CaAl2Ge2 (P-3m1) (on the lattice of YAl2Ge2) was studied in HSE, where its D(E) averaged from about 0.2 eV below to about 0.2 eV above E_F equals 0.108 states/eV per atom.

RbCu₂AgTeSe (No. 8) was studied in r²SCAN, where its orientationally averaged effective hole mass (harmonic average) equals 0.539 m_e, its highest phonon frequency at q = 0 for the cell used in the calculation equals 306.7 cm-1 and its enthalpy of mixing ΔH_mix from the P3m1 end members RbCu₃TeSe and RbAg₃TeSe equals -5.912 meV atom⁻¹.

Within rVV10, 3R-TaSe2 (R3m) is found to have a cell volume per atom of 22.9 Å³/atom. As measured, TaSe2 (P63/mmc) has a volume of 21.67 Å³/atom (diffraction).

Li₂TlGaTe₄ (No. 82) (ε = +2% along [001], all other strain components zero) was studied in r²SCAN, where its total (electronic + ionic) dielectric constant equals 11.8.

Within HSE, lithium indium oxide (LiInO₂) (No. 122) is found to have a calculated bandgap energy of 3.11 eV. Experiment gives LiInO2 (I41/amd) an optical gap of 4.0 eV (from a Tauc plot, at an unstated temperature, by diffuse reflectance, on a powder).

Within PET-OMAD-S+D3(BJ) (machine-learned potential), KGaGeSe₂S₂ (No. 5) is found to have a cell volume per atom of 25.3 Å³/atom.

MoAl₄ (No. 87) was studied in LAK, where its D(E) averaged from about 0.2 eV below to about 0.2 eV above E_F equals 0.471 states/eV per atom.

Rh₂In₂Sn (No. 164) ((0001) plane strained biaxially by -3%) was studied in PBEsol+DMFT, where its maximum long-time d-shell magnetic moment in the paramagnetic phase equals 0.024 μB, its maximum short-time (τ = 0) d-shell moment equals 1.121 μB and its quasiparticle mass enhancement factor m*/m_b equals 1.068.

LiCdAlS₃ (No. 8) was studied in DD-r2SCANH, where its calculated bandgap energy equals 4.25 eV.

HgBe3S2Te2 (R3m) was studied in r²SCAN, where its cell volume per atom equals 21.9 Å³/atom.

TaV₂SiC₄ (No. 156) ((10-10) plane strained biaxially by -1%) was studied in HISS, where its D(E) averaged from about 0.2 eV below to about 0.2 eV above E_F equals 0.376 states/eV per atom, its strain energy equals 3.097 meV atom⁻¹ and its avg. in-plane stress (+ = tension) equals -4.284 GPa.

SrMgGa₄ (No. 187) was studied in HISS (remark: without LO-TO splitting), where its maximum zone-center phonon frequency (no LO-TO splitting) equals 218 cm-1.

strontium scandate (SrSc₂O₄) (No. 62) was studied in MACE-MPA-0 (machine-learned potential) (remark: without LO-TO splitting), where its maximum zone-center phonon frequency (no LO-TO splitting) equals 624 cm-1.

Within GGA-PBEsol, ordered Rb₀.₆Li₀.₄I (No. 71) is found to have a polycrystalline shear wave velocity of 1.350 km s⁻¹ and a Debye temperature from elastic constants of 134.6 K.

Within r2SCAN+rVV10, CdZn₄Se₃Te₂ (No. 160) is found to have an orientationally averaged effective hole mass (harmonic average) of 0.293 m_e.

Within GGA-PBEsol, Sc₂ZrGa (No. 47) is found to have a D(E) averaged from about 0.2 eV below to about 0.2 eV above E_F of 1.268 states/eV per atom, an average Fermi velocity of 2.206 10⁵ m/s, a G_VRH of 32.11 GPa, an aggregate Young's modulus Y (VRH) of 84.59 GPa, a direction-averaged Drude plasma frequency of 3.397 eV and a ρ_0λ averaged over transport directions of 13.33 10⁻¹⁶ Ω m².

Ga2Al5P4Sb3 (R3m) was studied in DFT-LDA (remark: doubtful: it includes the strain energy of another functional's geometry), where its E_f equals -0.29 eV atom⁻¹.

Rb₄AuBr₃ (No. 65) was studied in r²SCAN, where its average high-frequency dielectric constant equals 2.670 and its static refractive index n(0) averaged over directions equals 1.634.

TaW₂Ti (No. 44) was studied in GGA-PBEsol, where its lowest Γ-point phonon frequency excluding acoustic modes (imaginary reported as negative) equals 130.4 cm-1.

CsPbSbBr₆ (No. 149) was studied in MACE-MPA-0 (machine-learned potential), where its G_VRH equals 2.45 GPa, its aggregate Young's modulus Y (VRH) equals 6.63 GPa, its single-crystal elastic constant C11 equals 12.95 GPa, its single-crystal elastic constant C12 equals 8.29 GPa, its single-crystal elastic constant C13 equals 5.20 GPa and its single-crystal elastic constant C33 equals 8.60 GPa.

W₂NbVTe₈ (No. 44) was studied in rVV10, where its D(E) averaged from about 0.4 eV below to about 0.4 eV above E_F equals 0.387 states/eV per atom, its degree of spin polarisation around E_F equals -7.31 %, its largest atomic spin magnetic moment equals 1.232 μB and its enthalpy of mixing ΔH_mix from the P-6m2 end members WVTe₄ and WNbTe₄ equals 2.791 meV atom⁻¹.

Sr₃InO (No. 221) was studied in r²SCAN (remark: doubtful), where its electron-phonon coupling constant λ equals 0.524.

Ti₂B (No. 166) was studied in PBEsol+U, where its calculated bandgap energy equals 0.00 eV.

Within GGA-PBEsol, Sr2RhZn (Amm2) is found to have a D(E) averaged from about 0.2 eV below to about 0.2 eV above E_F of 0.529 states/eV per atom, an average Fermi velocity of 4.123 10⁵ m/s, a G_VRH of 18.75 GPa, an aggregate Young's modulus Y (VRH) of 47.43 GPa, a direction-averaged Drude plasma frequency of 3.414 eV and a ρ_0λ averaged over transport directions of 21.84 10⁻¹⁶ Ω m².